DFT results

BaSrSmSbO6 (F-43m) by DFT (r2SCAN) -> volume 15.3 Å³/atom
nickel tellurite (NiTeO3) (Pnma), (001) facet by r²SCAN+U -> ionization potential (IP) 5.94 eV
Y2O2(O2) (P-3m1) by r²SCANh -> computed smallest direct gap 4.75 eV, computed electronic band gap Eg with SOC included 4.43 eV, density 4.94 g/cm³, formation energy with respect to competing phases 132 meV/atom
lithium triniobate (LiNb3O8) (P21/c) by MPB, on r²SCAN with the gap of HSE06 -> short-wavelength limit of anomalous group-velocity dispersion in a waveguide 620 nm
ZrNbC2 (R-3m) by DFT (r2SCAN) -> lowest zone-center optical phonon frequency 162 1/cm, ω_max(Γ) without LO-TO splitting 682 1/cm
Sr2Ta5O9 (P4/mmm) by DFT (r2SCAN) -> E_f -2.81 eV/atom
Ba3Ru2O9 (C2/c), gap: HSE06, wavelength: 589, thickness: 30 by r²SCAN+U with independent particles and HSE06's gap -> variation of the optical absorption onset with polarisation 0.04 eV, absorption coefficient at 589 nm 19.00 per μm, photovoltaic efficiency limit for an absorber thickness of 30 nm 10.4 %, independent-particle electronic dielectric constant 6.01
Bi6TeO12 (R-3) by r²SCAN+rVV10 -> computed E_gap 2.81 eV
HoRu2B2(111) surface (Fddd) by DFT (r2SCAN) -> γ_surf 1.99 J/m2
In2Ga4O9 (P-3c1) by DFT (r2SCAN) -> Λ50 at 300 K (phonon BTE, r2SCAN) 43.7 nm, four-phonon contribution to the total scattering rate of heat-carrying phonons at 300 K (BTE, r2SCAN) 6.8 %
Ba2TeF2 (I4/mmm) by DFT (r2SCAN) -> bulk modulus 42 GPa
V8Sn(22-43) surface (R-3) by DFT-PBEsol -> γ_surf 2.48 J/m2
Pb4SnTeS4 (R3m) by r²SCANh -> volume 27.6 Å³/atom
SrTi2Nb2O6(101) surface (P4/mmm) by DFT (r2SCAN) -> γ_surf 1.57 J/m2
luzonite Ga3AlAs4 by hybrid DFT (HSE06) -> computed E_gap 1.75 eV [lab value: Ga0.75Al0.25As (alloy, F-43m): band gap = 1.81 eV (film, 300 K, direct, reflectivity)]
Cr2TiTe4 (C2/m) by DFT (r2SCAN) -> luminous transmittance in daylight (10 nm film) 46 %, quasi-static Q_LSPR (−ε1/ε2) at 633 nm 0.00, reflectivity at 633 nm 31 %, 633 nm reflectivity contrast between light polarizations 5 points, imaginary part of the interband dielectric function averaged over 800–2500 nm 18.0, spectrally averaged (700–1350 nm) volume-normalised absorption of a small nanosphere in water 7.3 μm² per μm³
Sr8PdN4 (R-3m) by r²SCAN+rVV10 -> volume 27.6 Å³/atom
HfSe5 (Cmcm) by r²SCAN+D4 -> volume 26.3 Å³/atom
CsLi3Te2 (C2/m) by TASK -> computed smallest vertical gap minus fundamental gap at the TASK level 0.21 eV
CaTi2SnO6 (Amm2) by Boltzmann equation in the hybrid HSE06 -> wave-like tunneling fraction of κL at 300 K from the Boltzmann transport equation with HSE06 10.25 %, κL,max/κL,min at 300 K (HSE06, BTE) 2.14, min. principal κL (300 K, BTE, HSE06) 2.97 W m⁻¹ K⁻¹, mean frequency-normalised phonon linewidth at 300 K from HSE06 Boltzmann transport 2.63 %, Tr(κph)/3 at 300 K at the HSE06 level 4.85 W m⁻¹ K⁻¹
Hf4N5(130) surface (I4/m) by DFT (r2SCAN) -> work function Φ 2.62 eV
chalcopyrite copper indium sulfide (I-42d) by r²SCAN+rVV10 -> volume 20.9 Å³/atom [lab value: volume = 21.20 Å³/atom (diffraction)]
Ba4Sn2Bi5(210) surface (P2/m) by r²SCAN+rVV10 -> γ_surf 0.52 J/m2
BeCdSi2P4 (I-4) by DFT (r2SCAN) -> lowest mode Grüneisen parameter among Γ-point phonons above 50 cm⁻¹ -0.56, mode Grüneisen parameter of the highest-frequency zone-center phonon 1.41, pressure coefficient of the highest zone-center phonon frequency 8.09 cm⁻¹ per GPa, ω_max(Γ) without LO-TO splitting 519 1/cm, pressure derivative of the highest Raman-active phonon frequency 8.09 cm⁻¹ per GPa, bulk modulus from hydrostatic compression 91 GPa